DFT results

Q: What does TPSS give for monoclinic LiVSSe [Cm]?
A: The magnetization M is 0.00 μB/atom.

Q: What does RPBE give for tetrataenite (FeNi) (-2% biaxial strain in the (001) plane)?
A: The magnetization M is 1.60 μB/atom.
When unstrained Fe0.5Ni0.5 (alloy, Fm-3m) is measured, the saturation moment per atom is 1.69 μB (experimental value quoted from Swartzendruber et al.).

Task: estimate the r2SCAN meta-GGA result for LiBaVF6 [P-31c].
Answer: magnetization M 0.22 μB/atom

Task: estimate the PBE+U result for monoclinic Ba2NiAs2O8 [C2/m].
Answer: magnetization M 0.15 μB/atom

Q: What does GGA-PBE give for rhombohedral NiO [R-3m] (+3% biaxial strain in the (0001) plane)?
A: The magnetization M is 0.00 μB/atom.

Q: What does DFT-LDA give for Cr3Si4As2 [C222] (on the lattice of V3Si4As2)?
A: The magnetization M is 0.13 μB/atom.

Task: estimate the RPBE result for monoclinic Nb2WMoO8 [C2/m] (+1.6% biaxial strain in the (100) plane).
Answer: magnetization M 0.08 μB/atom

Task: estimate the optB88-vdW result for hexagonal KCo2Mg9 [P6/mmm].
Answer: magnetization M 0.00 μB/atom

Q: What does DFT-LDA give for MnTiAsBi [P3m1]?
A: The magnetization M is 0.92 μB/atom.

Task: estimate the GGA-PBEsol result for orthorhombic MnFePd3Ni3 [Amm2] (+1.5% uniaxial strain along [010]).
Answer: magnetization M 1.21 μB/atom

Q: What does GGA-PBE give for tetragonal PbTi2ZrO6 [P4/mmm]?
A: The magnetization M is 0.11 μB/atom.

Q: What does DFT-LDA give for CsCl-type CoSi [Pm-3m]?
A: The magnetization M is 0.11 μB/atom.

Q: What does vdW-DF2 give for orthorhombic WVO4 [Cmmm] (spins alternating (110) planes)?
A: The magnetization M is 0.00 μB/atom.

Q: What does GGA-PBE give for rhombohedral Mn2Ni4HgGe [R-3m]?
A: The magnetization M is 1.04 μB/atom.

Q: What does r2SCAN+D3(BJ) give for TbAl4 [Imma] (-3% biaxial strain in the (001) plane)?
A: The magnetization M is 1.19 μB/atom.

Task: estimate the DFT-LDA result for Fe4N [Pm-3m].
Answer: magnetization M 1.34 μB/atom
When it is measured, the saturation moment per atom is 1.78 μB.